DFT results

Calculations on Ta2RuAl [I4/mmm] with DFT (r2SCAN) yield a volume of 16.0 Å³/atom.

Calculations on rock-salt calcium sulphide (-1.2% axial strain in the [001] direction) with DFT (PBEsol) yield a volume of 22.1 Å³/atom. Measurements on unstrained CaS (Fm-3m) find a volume of 23.03 Å³/atom (diffraction).

Calculations on molybdenum (Mo) (+3% axial strain in the [111] direction) with DFT (r2SCAN) yield a volume of 15.8 Å³/atom. In the lab, unstrained Mo (Im-3m) shows a volume of 15.59 Å³/atom (diffraction).

Calculations on D022 niobium trialuminide [I4/mmm] with PET-OMAD-S (machine-learned potential) yield a volume of 15.7 Å³/atom.

With DFT (PBEsol), we obtain for clausthalite (lead(II) selenide) (+1.2% axial strain in the [001] direction) a volume of 28.7 Å³/atom. When unstrained PbSe (Fm-3m) is measured, the volume is 28.45 Å³/atom (120 K, diffraction).

Calculations on rutile-type zinc difluoride with PET-MAD-S 1.6 (machine-learned potential) yield a volume of 11.5 Å³/atom. In the lab, it shows a volume of 11.56 Å³/atom (diffraction).

With DFT (PBEsol), we obtain for GaAl2BN4 [I-42m] a volume of 9.4 Å³/atom.

Calculations on cubic mercuric telluride [F-43m] (pressure: 8 GPa) with DFT (r2SCAN) yield a volume of 30.9 Å³/atom. Measurements on HgTe (F-43m) at ambient pressure find a volume of 34.01 Å³/atom (diffraction).

Calculations on TiS2 [Pbcn] with DFT (r2SCAN) yield a volume of 19.2 Å³/atom. Measurements on TiS2 (C2/m) find a volume of 39.12 Å³/atom (diffraction).

Calculations on half-Heusler lithium zinc arsenide (biaxially strained by -3% in the (001) plane) with TPSS yield a volume of 16.6 Å³/atom.

With DFT (PBEsol), we obtain for WMoGe2Si2 [P4mm] a volume of 14.1 Å³/atom.

Calculations on Al2GaN3 [I4/mmm] with DFT (LDA) yield a volume of 8.5 Å³/atom.